HSE06 predicts that hexagonal Cs1 S2 Sc1 [P6$_3$/mmc] (-4.5% [1-100] uniaxial strain) has an a-axis lattice constant of 3.764 Å, a lattice parameter c of 15.95 Å, a density of 3.991 g/cm3, an average nearest-neighbor distance of 2.778 Å, a shortest S–neighbor distance in the first coordination shell of 2.570 Å and a longest S bond length in the first coordination shell of 2.632 Å. r²SCAN predicts that MgAg2SnSSe3 [Cm] has an a-axis lattice constant of 8.246 Å, a lattice constant b of 8.343 Å, a lattice parameter c of 7.402 Å, a density of 4.924 g/cm3, an average nearest-neighbor distance of 2.507 Å and a conventional-cell β of 123.8 deg. r²SCAN predicts that monoclinic Mo3 O12 W1 [Cm] (under biaxial strain of +2.4% in the (001) plane) has an a-axis lattice constant of 10.96 Å, a lattice constant b of 10.95 Å, a lattice parameter c of 3.794 Å, a density of 4.837 g/cm3, an average nearest-neighbor distance of 1.759 Å and a shortest Mo–neighbor distance in the first coordination shell of 1.742 Å. r²SCAN gives tetragonal Cu1 Na2 Rb1 S2 [I4/mmm] an a-axis lattice constant of 4.842 Å, a lattice parameter c of 13.81 Å, a density of 2.659 g/cm3, an average nearest-neighbor distance of 2.545 Å and a mean separation ⟨d⟩ between rubidium and its 4 closest neighbors of 3.424 Å. r²SCAN gives Mo3Ir [Pm-3n] (at 7.5 GPa) an a-axis lattice constant of 4.927 Å, a density of 13.33 g/cm3, an average nearest-neighbor distance of 2.536 Å, a shortest Ir–neighbor distance in the first coordination shell of 2.754 Å, a longest Ir bond length in the first coordination shell of 2.754 Å and a volume change of -2.355 %. In experiments on Mo3Ir (Pm-3n) at ambient pressure, a = 4.968 Å (diffraction). r²SCAN gives tetragonal Ga1 Ge1 Nb2 Sb2 [P-4m2] an a-axis lattice constant of 3.710 Å, a lattice parameter c of 8.335 Å, a density of 8.274 g/cm3 and an average nearest-neighbor distance of 2.756 Å. r²SCAN gives tetragonal Cu1 Mg2 Sc2 [I4/mmm] an a-axis lattice constant of 3.278 Å, a lattice parameter c of 19.26 Å, a density of 3.243 g/cm3, an average nearest-neighbor distance of 2.907 Å and a mean separation ⟨d⟩ between copper and its 8 closest neighbors of 2.787 Å. r²SCAN+D3(BJ) predicts that γ-InSe [R3m] has an a-axis lattice constant of 4.024 Å, a lattice parameter c of 25.31 Å, a density of 5.442 g/cm3 and an average nearest-neighbor distance of 2.645 Å. Experimentally, it has a = 4.002, c = 24.961 Å (gamma polytype, rhombohedral, X-ray diffraction) and a density of 5.59 g/cm³ (rhombohedral). r²SCAN gives beta-silicon carbide an a-axis lattice constant of 4.356 Å, a density of 3.221 g/cm3, an average nearest-neighbor distance of 1.886 Å, a shortest Si–neighbor distance in the first coordination shell of 1.886 Å and a longest Si bond length in the first coordination shell of 1.886 Å. In the lab, it shows a = 4.36 Å (3C, 300 K) and a density of 3.21 g/cm³ (β, cubic, theoretical). r²SCAN predicts that Mg3BN3 [P4/mmm] (-1% biaxial strain in the (001) plane) has an a-axis lattice constant of 3.046 Å, a lattice parameter c of 7.876 Å, a density of 2.857 g/cm3, an average nearest-neighbor distance of 1.749 Å, a shortest B–neighbor distance in the first coordination shell of 1.339 Å and a longest B bond length in the first coordination shell of 1.339 Å. Experimentally, Mg3BN3 (tetragonal, high-pressure phase) has a density of 2.75 g/cm³. HSE06 predicts that tetragonal Cu1 O1 Se1 Y1 [P4/nmm] has an a-axis lattice constant of 3.873 Å, a lattice parameter c of 8.773 Å, a density of 6.244 g/cm3 and an average nearest-neighbor distance of 2.373 Å. In the lab, it shows a = 3.881, c = 8.743 Å. r²SCAN predicts that orthorhombic Mo4 Ta1 W3 [Pmmm] (under biaxial strain of -1.5% in the (100) plane) has an a-axis lattice constant of 3.211 Å, a lattice constant b of 4.415 Å, a lattice parameter c of 8.835 Å, a density of 14.80 g/cm3, an average nearest-neighbor distance of 2.716 Å and a shortest W–neighbor distance in the first coordination shell of 2.700 Å. r²SCAN gives trigonal Cs1 F6 Rb1 Te1 [P3] (under biaxial strain of -0.5% in the (0001) plane) an a-axis lattice constant of 6.623 Å, a lattice parameter c of 4.429 Å, a density of 4.539 g/cm3, an average nearest-neighbor distance of 2.245 Å, a shortest Te–neighbor distance in the first coordination shell of 1.975 Å and a longest Te bond length in the first coordination shell of 2.155 Å. r²SCAN predicts that orthorhombic Al4 Ga1 N5 [Immm] has an a-axis lattice constant of 2.882 Å, a lattice constant b of 4.076 Å, a lattice parameter c of 14.42 Å, a density of 4.856 g/cm3, an average nearest-neighbor distance of 2.021 Å and a shortest Ga–neighbor distance in the first coordination shell of 2.038 Å. r²SCAN predicts that rhombohedral Au2 Pd1 Zn2 [R-3m] has an a-axis lattice constant of 4.309 Å, a lattice parameter c of 14.42 Å, a density of 13.56 g/cm3, an average nearest-neighbor distance of 2.626 Å, a shortest Au–neighbor distance in the first coordination shell of 2.618 Å and a longest Au bond length in the first coordination shell of 3.283 Å. r²SCAN predicts that trigonal C2 N1 Ti3 [P-3m1] (+2.4% [1-100] uniaxial strain) has an a-axis lattice constant of 3.087 Å, a lattice parameter c of 7.419 Å, a density of 4.997 g/cm3, an average nearest-neighbor distance of 2.135 Å, a shortest N–neighbor distance in the first coordination shell of 2.157 Å and a longest N bond length in the first coordination shell of 2.204 Å. r²SCAN predicts that Cs2BiOF5 [I4mm] (remark: doubtful: two programs disagree under PBEsol) has an a-axis lattice constant of 6.504 Å and a lattice parameter c of 9.610 Å. HSE06 gives rhombohedral Br6 K1 Sn2 Tl1 [R3] an a-axis lattice constant of 8.308 Å, a lattice parameter c of 20.35 Å, a density of 3.934 g/cm3 and an average nearest-neighbor distance of 2.873 Å. r²SCAN predicts that Heusler NbRu$_2$Al has an a-axis lattice constant of 6.154 Å, a density of 9.177 g/cm3, an average nearest-neighbor distance of 2.665 Å, a shortest Ru–neighbor distance in the first coordination shell of 2.665 Å and a longest Ru bond length in the first coordination shell of 2.665 Å. In experiments on NbRu2Al (Fm-3m), a = 6.135 Å (diffraction). r²SCAN gives monoclinic Mo3 Ta1 [P2/m] an a-axis lattice constant of 2.779 Å, a lattice constant b of 4.485 Å, a lattice parameter c of 5.266 Å, a density of 12.05 g/cm3, an average nearest-neighbor distance of 2.743 Å and a conventional-cell β of 100.2 deg. r²SCAN predicts that orthorhombic O3 Sr1 [Aea2] (under 5 GPa) has an a-axis lattice constant of 5.591 Å, a lattice constant b of 6.570 Å, a lattice parameter c of 5.789 Å, a density of 4.236 g/cm3, an average nearest-neighbor distance of 1.700 Å and a shortest Sr–neighbor distance in the first coordination shell of 2.467 Å. r²SCAN predicts that Y6InAgZn4 [I4/mmm] has an a-axis lattice constant of 5.097 Å, a lattice parameter c of 21.76 Å, a density of 5.979 g/cm3 and an average nearest-neighbor distance of 3.104 Å. r²SCAN predicts that monoclinic Ca1 Ge1 O5 Zr1 [C2/c] (under biaxial strain of +1.6% in the (001) plane) has an a-axis lattice constant of 6.951 Å, a lattice constant b of 9.294 Å, a lattice parameter c of 7.428 Å, a density of 4.312 g/cm3, an average nearest-neighbor distance of 1.887 Å and a shortest Ge–neighbor distance in the first coordination shell of 1.757 Å. HSE06 gives tetragonal As2 Ga4 P1 Sb1 [I-4] an a-axis lattice constant of 5.742 Å, a lattice parameter c of 11.47 Å, a density of 5.104 g/cm3, an average nearest-neighbor distance of 2.445 Å and a mean separation ⟨d⟩ between gallium and its 4 closest neighbors of 2.488 Å. r²SCAN predicts that Hf3NbAl2 [C2/m] has an a-axis lattice constant of 8.305 Å, a lattice constant b of 4.794 Å, a lattice parameter c of 5.745 Å, a density of 9.908 g/cm3, an average nearest-neighbor distance of 2.814 Å and a mean separation ⟨d⟩ between niobium and its 14 closest neighbors of 3.072 Å. r²SCAN gives rhombohedral Be1 Cd1 S4 Zn2 [R3m] (under biaxial strain of +1.5% in the (0001) plane) an a-axis lattice constant of 3.845 Å, a lattice parameter c of 37.53 Å, a density of 3.945 g/cm3, an average nearest-neighbor distance of 2.280 Å, a shortest S–neighbor distance in the first coordination shell of 2.078 Å and a longest S bond length in the first coordination shell of 2.514 Å. PBEsol predicts that chalcopyrite zinc silicon arsenide (under 3 GPa) has an a-axis lattice constant of 5.527 Å, a lattice parameter c of 10.80 Å, a density of 4.901 g/cm3, an average nearest-neighbor distance of 2.360 Å, a shortest As–neighbor distance in the first coordination shell of 2.344 Å and a longest As bond length in the first coordination shell of 2.406 Å. Measurements on ZnSiAs2 (I-42d) at ambient pressure find a = 5.61, c = 10.88 Å. Measurements on ZnSiAs2 (chalcopyrite, I-42d) at ambient pressure find a density of 4.7 g/cm³. r²SCAN+D3(BJ) gives monoclinic As1 P5 [Cm] an a-axis lattice constant of 10.69 Å, a lattice constant b of 3.345 Å, a lattice parameter c of 8.057 Å, a density of 3.113 g/cm3, an average nearest-neighbor distance of 2.251 Å and a conventional-cell β of 121.7 deg. r²SCAN+D3(BJ) gives monoclinic Hf1 Se4 Ti1 [P2/m] (under biaxial strain of +2% in the (100) plane) an a-axis lattice constant of 6.049 Å, a lattice constant b of 3.726 Å, a lattice parameter c of 6.453 Å, a density of 6.190 g/cm3, an average nearest-neighbor distance of 2.601 Å and a shortest Ti–neighbor distance in the first coordination shell of 2.588 Å. r²SCAN gives Nb4B2SnTe [P-6m2] (+2.4% uniaxial strain along [11-20]) an a-axis lattice constant of 3.429 Å, a lattice parameter c of 13.06 Å, a density of 7.878 g/cm3, an average nearest-neighbor distance of 2.435 Å, a shortest B–neighbor distance in the first coordination shell of 2.272 Å and a longest B bond length in the first coordination shell of 2.309 Å. r²SCAN gives tetragonal Cu4 Te4 Ti1 [I-42m] an a-axis lattice constant of 5.956 Å, a lattice parameter c of 12.06 Å, a density of 6.308 g/cm3 and an average nearest-neighbor distance of 2.570 Å. r²SCAN gives trigonal Pd2 Pt1 [P-3m1] an a-axis lattice constant of 2.761 Å, a lattice parameter c of 6.816 Å, a density of 15.05 g/cm3, an average nearest-neighbor distance of 2.757 Å, a shortest Pd–neighbor distance in the first coordination shell of 2.755 Å and a longest Pd bond length in the first coordination shell of 2.786 Å.